[SevenNet-l3i5 (machine-learned potential)] barium aluminum tantalate (No. 123): shear modulus (VRH average) = 97.31 GPa, polycrystalline Young's modulus (Hill) = 240.0 GPa, C11 = 291.1 GPa, C12 = 99.81 GPa, C13 = 98.66 GPa, C33 = 195.8 GPa
[MACE-MPA-0 (machine-learned potential)] Th2PtAu3 (P-6m2): shear modulus (VRH average) = 10.21 GPa, polycrystalline Young's modulus (Hill) = 29.71 GPa, C11 = 166.8 GPa, C12 = 159.5 GPa, C13 = 80.47 GPa, C33 = 109.5 GPa
[WC] FeVSb (No. 216): shear modulus (VRH average) = 62.90 GPa, polycrystalline Young's modulus (Hill) = 168.8 GPa, C11 = 307.9 GPa, C12 = 112.7 GPa, C44 = 46.53 GPa
[GFN1-xTB (tight binding)] In3PAs2 (No. 44): shear modulus (VRH average) = 16.99 GPa, polycrystalline Young's modulus (Hill) = 46.41 GPa, Poisson's ratio (Hill) = 0.365, hardness (Vickers, empirical estimate) = 2.566 GPa, speed of sound (longitudinal, polycrystalline) = 3.894 km/s, S-wave velocity of the polycrystalline material = 1.793 km/s
[PET-MAD-S 1.6 (machine-learned potential)] CrWO6 (No. 123): shear modulus (VRH average) = 124.1 GPa, polycrystalline Young's modulus (Hill) = 314.0 GPa, C11 = 562.1 GPa, C12 = 60.20 GPa, C13 = 53.48 GPa, C33 = 544.0 GPa
[MACE-MPA-0 (machine-learned potential)] RuCaO2S (No. 123): shear modulus (VRH average) = 30.77 GPa, polycrystalline Young's modulus (Hill) = 82.20 GPa, C11 = 246.0 GPa, C12 = 154.7 GPa, C13 = 40.24 GPa, C33 = 55.03 GPa
[PET-OMat-S (machine-learned potential)] Pt2EuKAs2 (No. 164): shear modulus (VRH average) = 17.13 GPa, polycrystalline Young's modulus (Hill) = 46.16 GPa, C11 = 111.0 GPa, C12 = 83.41 GPa, C13 = 19.63 GPa, C33 = 53.28 GPa
[MACE-MPA-0 (machine-learned potential)] CaLaFe2O6 (Fm-3m): shear modulus (VRH average) = 83.45 GPa, polycrystalline Young's modulus (Hill) = 213.2 GPa, C11 = 260.8 GPa, C12 = 109.2 GPa, C44 = 88.98 GPa, Poisson's ratio (Hill) = 0.278
[PET-OMat-S (machine-learned potential)] Rb2Ge2Cl3I3 (No. 47): shear modulus (VRH average) = 10.53 GPa, polycrystalline Young's modulus (Hill) = 27.12 GPa, Poisson's ratio (Hill) = 0.288, speed of sound (longitudinal, polycrystalline) = 3.101 km/s, S-wave velocity of the polycrystalline material = 1.693 km/s, θ_D from elastic constants = 169.8 K
[GGA-PBEsol] rock salt potassium bromide (No. 225): shear modulus (VRH average) = 8.19 GPa, polycrystalline Young's modulus (Hill) = 20.90 GPa, C11 = 36.97 GPa, C12 = 4.80 GPa, C44 = 5.03 GPa [experiment: shear modulus 7.85 GPa, Young's modulus 27 GPa, C11 34.6 GPa (adiabatic), C12 5.7 GPa (295 K), C44 5.11 GPa (3 K, ultrasonic pulse-echo overlap)]
[GGA-PBEsol] rock salt magnesium telluride: shear modulus (VRH average) = 33.34 GPa, polycrystalline Young's modulus (Hill) = 81.96 GPa, C11 = 101.1 GPa, C12 = 25.14 GPa, C44 = 30.56 GPa
[SevenNet-0 (machine-learned potential)] WVO4 (Pnc2): shear modulus (VRH average) = 40.31 GPa, polycrystalline Young's modulus (Hill) = 112.0 GPa, Poisson's ratio (Hill) = 0.389, speed of sound (longitudinal, polycrystalline) = 5.554 km/s, S-wave velocity of the polycrystalline material = 2.363 km/s, θ_D from elastic constants = 352.8 K
[PET-OMAD-S (machine-learned potential)] Si3C5 (P-43m): shear modulus (VRH average) = 230.2 GPa, polycrystalline Young's modulus (Hill) = 519.1 GPa, C11 = 461.7 GPa, C12 = 117.8 GPa, C44 = 279.7 GPa, Poisson's ratio (Hill) = 0.128
[r²SCAN+rVV10] ordered Sn0.5Ge0.25Si0.25 (No. 115): shear modulus (VRH average) = 39.17 GPa, polycrystalline Young's modulus (Hill) = 97.16 GPa, C11 = 121.1 GPa, C12 = 22.45 GPa, C13 = 43.65 GPa
[PET-OMAD-S (machine-learned potential)] Nb2W3 (No. 69): shear modulus (VRH average) = 77.87 GPa, polycrystalline Young's modulus (Hill) = 209.3 GPa, Poisson's ratio (Hill) = 0.344, speed of sound (longitudinal, polycrystalline) = 4.683 km/s, S-wave velocity of the polycrystalline material = 2.283 km/s, θ_D from elastic constants = 300.6 K
[Stillinger-Weber (force field)] Hg5Se4Te (I-4m2): shear modulus (VRH average) = 17.22 GPa, polycrystalline Young's modulus (Hill) = 46.23 GPa, C11 = 72.14 GPa, C12 = 32.73 GPa, C13 = 40.82 GPa, C33 = 67.14 GPa